First-principles data

hybrid DFT (HSE06) gives a chlorine-on-selenium substitution (Cl_Se) in MgCd6SeTe6 (space group R3m) (site fraction 1/4) a calculated largest eigenvalue gap in the neighborhood of the Fermi level of 1.313 eV and a calculated HOMO-LUMO energy gap ΔEHL of 0.000 eV.

optB88-vdW predicts that a mercury-on-antimony substitution (Hg_Sb) in paraelectric SbSI (site fraction 1/8) has a calculated largest eigenvalue gap in the neighborhood of the Fermi level of 1.213 eV and a calculated HOMO-LUMO energy gap ΔEHL of 0.000 eV. When undoped SbSI (paraelectric orthorhombic Pnma) is measured, the band gap is 1.89 eV (single crystal, 300 K, optical absorption spectroscopy).

hybrid DFT (HSE06) gives a fluorine-on-oxygen substitution (F_O) (site 1 of 3) in CsNbP2O8 (space group C2/m) (site fraction 1/24) a calculated largest eigenvalue gap in the neighborhood of the Fermi level of 3.574 eV, a calculated HOMO-LUMO energy gap ΔEHL of 0.194 eV, a net μ_spin per cell of 1 μ_B and a largest on-site spin moment of 0.319 μ_B.

hybrid DFT (HSE06) gives AuSnInSe3 (space group Cmcm) a calculated largest eigenvalue gap in the neighborhood of the Fermi level of 0.848 eV and a calculated HOMO-LUMO energy gap ΔEHL of 0.848 eV.

hybrid DFT (HSE06) predicts that LiC2H3O5 (space group P1) has a calculated largest eigenvalue gap in the neighborhood of the Fermi level of 5.143 eV and a calculated HOMO-LUMO energy gap ΔEHL of 5.143 eV.

DFT (LDA) gives a bismuth-on-arsenic substitution (Bi_As) in CdSiPAs (space group I212121) (with 10% bismuth) a calculated largest eigenvalue gap in the neighborhood of the Fermi level of 0.854 eV and a calculated HOMO-LUMO energy gap ΔEHL of 0.854 eV.

rev-vdW-DF2 predicts that a neutral Si-on-Ge antisite (site 1 of 2) in Ge3SiO8 (space group C2) (24-atom cell) has a calculated largest eigenvalue gap in the neighborhood of the Fermi level of 4.054 eV and a calculated HOMO-LUMO energy gap ΔEHL of 4.054 eV.

optB86b-vdW predicts that W substituting for Cu in MgCu2SiS4 (space group Pmn21) (1 in 8) has a calculated largest eigenvalue gap in the neighborhood of the Fermi level of 0.694 eV and a calculated HOMO-LUMO energy gap ΔEHL of 0.301 eV. When undoped MgCu2SiS4 (Pmn21) is measured, the band gap is 3.2 eV (powder, UV/Vis/NIR diffuse reflectance).

hybrid DFT (HSE06) predicts that the neutral vanadium self-interstitial in NaSrVF6 (space group P312) (27-atom supercell) has a calculated largest eigenvalue gap in the neighborhood of the Fermi level of 2.678 eV, a calculated HOMO-LUMO energy gap ΔEHL of 0.000 eV, a net μ_spin per cell of 11 μ_B and a largest on-site spin moment of 2.459 μ_B.

DFT (r2SCAN) predicts that Ta substituting for Sn (3-fold site) in Sn3O4 (space group P21/c) (1 in 12) has a calculated largest eigenvalue gap in the neighborhood of the Fermi level of 1.003 eV and a calculated HOMO-LUMO energy gap ΔEHL of 0.849 eV. Experiment gives Sn3O4 (P21/c) a band gap of 2.46 eV (powder, nanostructure, UV-vis diffuse reflectance).

hybrid DFT (HSE06) predicts that a neutral missing oxygen atom (v_O) (next to 2 Ga and 1 Ta) in GaTaO4 (space group Pnc2) (24-atom supercell) has a calculated largest eigenvalue gap in the neighborhood of the Fermi level of 2.920 eV and a calculated HOMO-LUMO energy gap ΔEHL of 2.920 eV. When undoped GaTaO4 (P2/c) is measured, the band gap is 4.61 eV (powder, diffuse reflectance).

SCAN+rVV10 gives Ti substituting for Sc (site 1 of 3) in Sc3GaAl4N8 (space group Cm) (1 in 6) a calculated largest eigenvalue gap in the neighborhood of the Fermi level of 3.075 eV and a calculated HOMO-LUMO energy gap ΔEHL of 0.388 eV.

optB88-vdW predicts that Mg3Cd3Zn2Se8 (space group P-4) has a calculated largest eigenvalue gap in the neighborhood of the Fermi level of 1.361 eV and a calculated HOMO-LUMO energy gap ΔEHL of 1.361 eV.

hybrid DFT (HSE06) predicts that Ta substituting for Nb (8-fold site) in MgTiNb2O8 (space group C2) (1 in 4) has a calculated largest eigenvalue gap in the neighborhood of the Fermi level of 4.268 eV and a calculated HOMO-LUMO energy gap ΔEHL of 4.268 eV.

hybrid DFT (HSE06) predicts that a cesium-on-potassium substitution (Cs_K) in K2Pt (space group Fm-3m) (site fraction 1/16) has a calculated largest eigenvalue gap in the neighborhood of the Fermi level of 2.137 eV and a calculated HOMO-LUMO energy gap ΔEHL of 2.137 eV.

hybrid DFT (HSE06) predicts that SnSi5C6 (space group P-4m2) has a calculated largest eigenvalue gap in the neighborhood of the Fermi level of 1.927 eV and a calculated HOMO-LUMO energy gap ΔEHL of 1.927 eV.

DD-RSH-CAM gives a neutral missing bromine atom (v_Br) (site 1 of 2) in Na2YTlBr6 (space group R3) (40-atom supercell) a calculated largest eigenvalue gap in the neighborhood of the Fermi level of 3.402 eV, a calculated HOMO-LUMO energy gap ΔEHL of 2.219 eV, a net μ_spin per cell of 1 μ_B and a largest on-site spin moment of 0.131 μ_B.

DFT-PBEsol predicts that In3AlP2As2 (space group Amm2) has a calculated largest eigenvalue gap in the neighborhood of the Fermi level of 0.502 eV and a calculated HOMO-LUMO energy gap ΔEHL of 0.502 eV.

hybrid DFT (HSE06) gives a neutral missing fluorine atom (v_F) (site 2 of 2) in Ba2AgCuTe2F2 (space group P-4m2) (32-atom supercell) a calculated largest eigenvalue gap in the neighborhood of the Fermi level of 0.921 eV, a calculated HOMO-LUMO energy gap ΔEHL of 0.778 eV, a net μ_spin per cell of 1 μ_B and a largest on-site spin moment of 0.035 μ_B.

hybrid DFT (HSE06) gives a neutral missing zinc atom (v_Zn) (site 2 of 2) in MnZn2O3 (space group Cc) (36-atom supercell) a calculated largest eigenvalue gap in the neighborhood of the Fermi level of 1.433 eV, a calculated HOMO-LUMO energy gap ΔEHL of 1.433 eV, a net μ_spin per cell of 2 μ_B and a largest on-site spin moment of 4.487 μ_B.

DFT-PBEsol gives Br substituting for S (next to 2 Ac and 1 Y) in Cs2AcYS4 (space group P2/m) (1 in 16) a calculated largest eigenvalue gap in the neighborhood of the Fermi level of 2.160 eV and a calculated HOMO-LUMO energy gap ΔEHL of 0.000 eV.

hybrid DFT (HSE06) gives a neutral missing barium atom (v_Ba) (3-fold site) in Ba4N2HBr (space group R-3m) (32-atom supercell) a calculated largest eigenvalue gap in the neighborhood of the Fermi level of 0.878 eV, a calculated HOMO-LUMO energy gap ΔEHL of 0.327 eV, a net μ_spin per cell of 2 μ_B and a largest on-site spin moment of 0.652 μ_B.

DFT (r2SCAN) gives an iodine-on-chlorine substitution (I_Cl) (next to 1 Mn) in Rb2MnCl4 (space group I4/mmm) (site fraction 1/16) a calculated largest eigenvalue gap in the neighborhood of the Fermi level of 3.488 eV and a calculated HOMO-LUMO energy gap ΔEHL of 3.488 eV.

hybrid DFT (HSE06) gives a neutral missing fluorine atom (v_F) (site 2 of 3) in MoMnF5 (space group C2/c) (28-atom supercell) a calculated largest eigenvalue gap in the neighborhood of the Fermi level of 2.111 eV, a calculated HOMO-LUMO energy gap ΔEHL of 2.111 eV, a net μ_spin per cell of 7 μ_B and a largest on-site spin moment of 4.064 μ_B.